ordered Ti₁.₅Zr₀.₅NbN₃ (space group #156), cell parameters taken from Hf₃ZrNb₂N₆ | r²SCAN | D(E) averaged from about 0.4 eV below to about 0.4 eV above E_F 0.457 states/eV per atom
SrPbP (space group P-6m2), at 6 GPa | GGA-PBE | length of lattice vector a 4.749 Å | lattice constant c 4.031 Å | ρ 6.872 g/cm3 | mean nearest-neighbour distance 2.962 Å | distance from phosphorus to the closest atom in its first coordination shell 2.742 Å | maximum first-shell P–neighbour separation r_max 2.742 Å
ordered Al₀.₂₅Ga₀.₇₅N (space group #156) | r²SCAN (remark: without LO-TO splitting) | ω_max(Γ) 779 cm-1
rock-salt CdTe (space group Fm-3m) | r²SCAN | V/N 28.2 Å³/atom; vs measured: CdTe (F-43m): volume 34.01 Å³/atom (diffraction)
Sr₂RuNbO₆ (space group #87), under biaxial strain of -1.5% in the (001) plane | GGA-PBE | D(E) averaged from about 0.2 eV below to about 0.2 eV above E_F 0.329 states/eV per atom | spin polarization near the Fermi level -87.07 % | highest spin magnetic moment among all atomic sites 0.765 Bohr magnetons | strain energy per atom 5.579 meV per atom | mean in-plane normal stress in the tension-positive convention -4.658 GPa
zinc-blende SiC, under biaxial strain of +2% in the (111) plane | GGA-PBE | length of lattice vector a 4.431 Å | ρ 3.062 g/cm3 | mean nearest-neighbour distance 1.899 Å | distance from carbon to the closest atom in its first coordination shell 1.899 Å | maximum first-shell C–neighbour separation r_max 1.925 Å | lattice strain Δd/d_0 of the (111) planes -0.379 %; vs measured: unstrained SiC (3C, F-43m): a = 4.36 Å (300 K), density 3.2 g/cm³ (300 K)
C₅SiN₈ (space group #82) | PET-OMat-S (machine-learned potential) | lowest optical-branch frequency at the BZ center (negative for an imaginary mode) 275.9 cm-1
TiMoCN (space group #8), under biaxial strain of -3.6% in the (001) plane | SCAN | calculated band-gap energy 0.00 eV
HfGeSi2O8 (space group Imm2), -1% biaxial strain in the (001) plane | AM05 | calculated band-gap energy 2.76 eV
SnCSi2O8 (space group Imm2) | HSE06@PBE | calculated band-gap energy 4.28 eV
ordered YSc₀.₅In₀.₂₅Ga₀.₂₅N₂ (space group #8), under biaxial strain of -3.6% in the (001) plane | GGA-PBEsol | V/N 12.2 Å³/atom
Mn₂SO₄ (space group #62) | r²SCAN | magnetic moment per atom 0.00 μ_B/atom
Rb2Co3O4 (space group C2/c) | PBE+U | magnetic moment per atom 0.00 μ_B/atom
rhombohedral GeSe | GGA-PBEsol | lowest optical-branch frequency at the BZ center (negative for an imaginary mode) 76.43 cm-1
TiNiGe (space group #216), cell parameters taken from TiNiSn | PW91 | magnetic moment per atom 0.00 μ_B/atom
Ta3Mo (space group P4/mmm), -2.25% biaxial strain in the (001) plane | DFT-LDA | D(E) averaged from about 0.2 eV below to about 0.2 eV above E_F 1.047 states/eV per atom | strain energy per atom 19.14 meV per atom | mean in-plane normal stress in the tension-positive convention -8.285 GPa
LiCrS₂ (space group #12), uniaxial strain ε = +0.5% along [001] | r²SCAN | magnetic moment per atom 0.00 μ_B/atom
SbNbH8 (space group Cmmm) | optB88-vdW | calculated band-gap energy 0.00 eV
ordered Zr₀.₅Ti₀.₅O₂ (space group #119), uniaxial strain ε = +0.5% along [110] | GGA-PBEsol | V/N 12.8 Å³/atom
AlB₃N₂P₂, sheet, biaxially strained in plane by +3% | PET-OMat-S (machine-learned potential) | strain energy per atom 23.06 meV per atom | average in-plane stress σ_2D (+ tensile, − compressive) 5.772 N/m
ordered Sn₀.₁₂₅Ge₀.₆₂₅Si₀.₂₅ (space group #156), 20% unlike-species pairs, P3m1 ordering | GGA-PBEsol | calculated band-gap energy 0.00 eV
alpha-cristobalite-like CO₂, under biaxial strain of -3.6% in the (001) plane | GGA-PBEsol | lattice strain Δd/d_0 of the (001) planes 2.233 %
InTlSe2 (space group I4/mcm), +1.5% biaxial strain in the (001) plane | DFT-LDA | V/N 25.2 Å³/atom; vs measured: unstrained InTlSe2 (I4/mcm): volume 27.90 Å³/atom (diffraction)
In3GaSe4 (space group P3m1), -1% uniaxial strain along [11-20] | PBE+D3(BJ) | calculated smallest valence-to-conduction band gap at the same k-point 0.382 eV
ordered InP₀.₅As₀.₅ (space group #156) | GFN1-xTB (tight binding) (remark: without LO-TO splitting) | ω_max(Γ) 342 cm-1
RuNi₄Si₁₀ (space group #71) | GGA-PBE | D(E) averaged from about 0.4 eV below to about 0.4 eV above E_F 0.222 states/eV per atom
PtSi (space group #194) | GGA-PBEsol (remark: doubtful: it includes the strain energy of another functional's geometry) | E_form -0.60 eV/atom; vs measured: PtSi (Pnma): formation enthalpy -120 kJ/mol (298.15 K)
LaCuOSe (space group P4/nmm), +2% biaxial strain in the (001) plane, other dimensions held | mBJ | calculated band-gap energy 1.71 eV; vs measured: unstrained LaCuOSe (ZrCuSiAs type, P4/nmm): band gap 2.8 eV
SnSi₅C₆ (space group #156), uniaxially strained by -4.5% along [0001], zero transverse strain | HSEsol | calculated band-gap energy 1.48 eV
NbTe₂, sheet | DFT-LDA | mean nearest-neighbour distance 2.766 Å | geometric thickness (center to center of the outermost atoms) 3.711 Å | length of lattice vector a 3.553 Å | average nearest-neighbor distance at the 6-coordinate Nb site 2.766 Å
NiPS₃ (space group #12), under biaxial strain of +0.75% in the (001) plane | rVV10 | highest spin magnetic moment among all atomic sites 1.186 Bohr magnetons | strain energy per atom 1.121 meV per atom | mean in-plane normal stress in the tension-positive convention 1.257 GPa; vs measured: unstrained NiPS3 (monoclinic layered honeycomb, C2/m): ordered moment 1.05 μB (for Ni, quoted from earlier experiment)
Pb₂TiSnO₆ (space group #123) | GGA-PBEsol | calculated band-gap energy 2.28 eV